formula	symmetry	system	observed	method	result
Ni2In-type MnCoSi	P63/mmc	(11-20) surface	-	r²SCAN	γ_surf 2.02 J m-2
tetragonal ZnCoS2	P-4m2	-	-	HSE06	calculated energy band gap 2.98 eV
tetragonal Ag2CdGeTe4	I-42m	-	-	HSE06+D3	calculated energy band gap 0.67 eV
monoclinic YCo3O6	C2/m	temperature: 300, mass of: Co, mass: 92.9	-	Boltzmann equation in PET-MAD, on a structure that the potential relaxed and DFT didn't, with Co's mass set to 92.9	proportion of lattice thermal conductivity due to intermode tunnelling at 300 K (Boltzmann transport, ML interatomic potential, modified mass for one element) 0.79 %; four-phonon scattering fraction for heat-carrying phonons at 300 K (BTE, MLIP, one element's mass changed) 4.9 %; mean free path Λ50 at which the normalized cumulative κ_lat reaches 0.5 (BTE with an ML potential, one element's mass modified, T = 300 K) 36.6 nm; a-axis lattice thermal conductivity at 300 K (BTE, machine-learned potential, atomic mass of one element modified) 34.91 W/(m·K); lattice thermal conductivity along the b axis at 300 K from the Boltzmann transport equation using a machine-learning potential with the atomic mass of one element changed 28.81 W/(m·K); phonon thermal conductivity in the c direction at 300 K from the Boltzmann transport equation using a machine-learned interatomic potential, with one element's mass altered 13.10 W/(m·K)
tetragonal PaMnC2	P4/nmm	-	-	r²SCAN	ΔEf -0.33 eV per atom
cubic TaNS	P213	-	-	MPB, on r2SCAN with the gap of HSE06	min. pitch of two adjacent waveguides operating at 1550 nm 1114 nm
LiBaYCd3Sb4	P21/m	temperature: 600, bands: hse06, doping: 19	-	Boltzmann transport with scattering in proportion to the density of states (r2SCAN's bands fitted to HSE06's, with spin-orbit coupling)	thermopower at n = 10¹⁹ cm⁻³ and T = 600 K with a scattering rate proportional to the density of states -203 μV/K; thermoelectric power for 10¹⁹ holes/cm³ at 600 K in the DOS scattering model 156 μV/K
orthorhombic TlFeO3	Pnma	-	-	r2SCAN+U	maximum local magnetic moment 3.96 Bohr magnetons; spontaneous magnetization 0.00 T; energy of the lowest non-ferromagnetic order relative to the ferromagnetic state -189 meV per magnetic atom
monoclinic Ca3YbVO5	Cm	-	-	r2SCAN+U	calculated smallest direct band-gap energy Eg,dir 0.28 eV
monoclinic Na2Li4Lu4O9	C2/m	-	-	HSE06	calculated smallest direct band-gap energy Eg,dir 4.72 eV; density 6.45 g/cm³
orthorhombic B6TeO12	Pnnm	temperature: 300	-	r²SCAN	maximum directional lattice thermal conductivity at 300 K from the Boltzmann transport equation with r2SCAN 42.00 W/(m·K); isotope-pure κph at T = 300 K, averaged over directions (BTE, r2SCAN) 37.69 W/(m·K); Γ_4ph/Γ_total of heat-carrying phonons at 300 K (r2SCAN, BTE) 2.5 %; phonon mean free path at which the normalized cumulative κL reaches 0.5 (BTE with r2SCAN, T = 300 K) 151.1 nm; κL along a at 300 K (BTE, r2SCAN) 33.02 W/(m·K); κL along b at 300 K (r2SCAN, phonon BTE) 42.00 W/(m·K)
hexagonal vanadium(IV) carbide (VC)	P63/mmc	-	VC (NaCl type, Fm-3m): cohesive energy = 6.93 eV per atom; VC (face-centred cubic, Fm-3m): density = 5.77 g/cm³	r2SCAN+rVV10	density 5.85 g/cm³; decomposition energy ΔEd (compound minus competing phases) 65 meV/atom; crystal binding energy relative to isolated atoms 6.88 eV per atom; electronic DOS g(EF) 0.44 per eV per atom
Sr9O7	P-3m1	-	-	r2SCAN+rVV10	V/N 20.5 Å3/atom
monoclinic Cu7MgGe8O24	P2/m	-	-	PBEsol	density 4.83 g/cm³; decomposition energy ΔEd (compound minus competing phases) 83 meV/atom
cubic Au3TaTe4	P-43m	temperature: 300	-	derived from AMSET without the carriers' screening of phonons (r2SCAN's bands fitted to HSE06's, with spin-orbit coupling), and from the phonons' Boltzmann equation (r2SCAN+rVV10)	figure of merit zT at 900 K and optimal electron doping, with κl scaled from its 300 K value 2.05
ThIr2CdBi2	P-4m2	-	-	r2SCAN+rVV10	bulk modulus K 109 GPa
monoclinic Ca2(O2)Cl2	C2/m	-	-	r2SCAN+rVV10	elastic shear modulus 15 GPa; Young's modulus (Y) 38 GPa
monoclinic As2SeS2	P21/c	-	As2SeS2 (amorphous): optical gap = 2.1 eV	DD-r2SCANH with spin-orbit coupling	calculated energy band gap 2.65 eV
tetragonal Sr2SiB2O7	P-421m	-	-	r²SCAN	static relative permittivity 9.6
trigonal TmCuTe2	P3m1	-	-	r2SCAN+rVV10	elastic shear modulus 27 GPa; Young's modulus (Y) 70 GPa
monoclinic Rb2SnTe4	P21/c	-	-	r²SCAN	ε∞ (r2SCAN) 6.28
orthorhombic IrPtGa3	Pnc2	-	-	r²SCAN	net spin moment 0.00 Bohr magnetons per atom
orthorhombic strontium yttrate (SrY2O4)	Pnma	-	shear modulus = 64 GPa (polycrystal, 99% dense, ultrasonic pulse-echo), Young's modulus = 162 GPa (CaFe2O4 type, orthorhombic, ceramic, 298 K, about 99% dense, ultrasonic pulse-echo)	r2SCAN+rVV10	elastic shear modulus 70 GPa; Young's modulus (Y) 176 GPa
NiCr2O7	Cmcm	-	-	r2SCAN+U	calculated smallest direct band-gap energy Eg,dir 2.33 eV
tetragonal FeIr	P4/mmm	-	-	phonons alone in PBEsol, with the spins held in order, at 300 K	resistivity due to electron-phonon scattering at 300 K 19.06 micro-ohm cm; electronic mean free path ℓ (300 K, phonon scattering only) 4.2 nm
cubic CsSn2Cl6	Fm-3m	-	-	r2SCAN+rVV10	elastic shear modulus 15 GPa; Young's modulus (Y) 40 GPa
monoclinic Lu7BiMo4O24	P2	-	-	r2SCAN+U	calculated smallest direct band-gap energy Eg,dir 2.40 eV
orthorhombic Na2N	Cmm2	-	-	rev-vdW-DF2	density 1.39 g/cm³; decomposition energy ΔEd (compound minus competing phases) 62 meV/atom; electronic DOS g(EF) 0.48 per eV per atom
hexagonal YNiAs	P63/mmc	gap: HSE06, wavelength: 365, period: 100, width: 30, height: 150	-	PBEsol, with independent particles	optical constant n of the film at a wavelength of 365 nm 2.87; optical constant k of the film at 365 nm 1.70
α-cesium orthomolybdate	Pnma	-	density = 4.36 g/cm³ (orthorhombic, ceramic, 298 K, theoretical density from X-ray lattice parameters, powder XRD)	r2SCAN+U	density 4.34 g/cm³; decomposition energy ΔEd (compound minus competing phases) -161 meV/atom
BaBe4As3	P4/mmm	-	-	PBEsol	ΔEf -0.32 eV per atom
orthorhombic SbBrF2	Pca21	-	-	r²SCAN	density 4.23 g/cm³; decomposition energy ΔEd (compound minus competing phases) 27 meV/atom; crystal binding energy relative to isolated atoms 3.24 eV per atom